Benchmark for cubic Cs3Sb

### Density
| source | value | notes |
|---|---|---|
| HSEsol | 4.67 g/cm³ | calculated |
| DFT (PBE) | 4.231 g/cm³ | calculated |
| DFT (PBEsol) | 4.673 g/cm³ | calculated |
| r2SCAN meta-GGA | 4.41 g/cm³ | calculated |
| r2SCAN+rVV10 | 4.61 g/cm³ | calculated |
| HSE06+D3 | 4.87 g/cm³ | calculated |
| HSE06 hybrid DFT | 4.36 g/cm³ | calculated |
| expt. | 4.4 g/cm³ | cubic |

### Band gap
| source | value | notes |
|---|---|---|
| DFT (PBE) | 0.62 eV | calculated |
| DFT (PBEsol) | 0.84 eV | calculated |
| PBE0 | 2.12 eV | calculated |
| PBE+D3(BJ) | 0.78 eV | calculated |
| GW (G0W0@PBEsol) | 1.26 eV | calculated |
| r2SCAN meta-GGA | 1.27 eV | calculated |
| r2SCAN+rVV10 | 1.33 eV | calculated |
| HSE06 hybrid DFT | 1.31 eV | calculated |
| mBJ | 1.55 eV | calculated |
| an optimally tuned hybrid with spin-orbit coupling | 1.65 eV | calculated |
| WC | 0.65 eV | calculated |
| PBE+rVV10L | 0.57 eV | calculated |
| GW (G0W0@r2SCAN) | 1.87 eV | calculated |
| DFT-LDA | 0.70 eV | calculated |
| expt. | 1.6 eV | DO3 |

### Lattice constant a
| source | value | notes |
|---|---|---|
| DFT (PBEsol) | 9.044 Å | calculated |
| r2SCAN meta-GGA | 9.22 Å | calculated |
| DFT (PBE) | 9.349 Å | calculated |
| expt. | 9.14 Å | cubic |
| expt. | 9.12 Å | Cu3Al type, completely ordered cell |
| expt. | 9.128 Å | powder |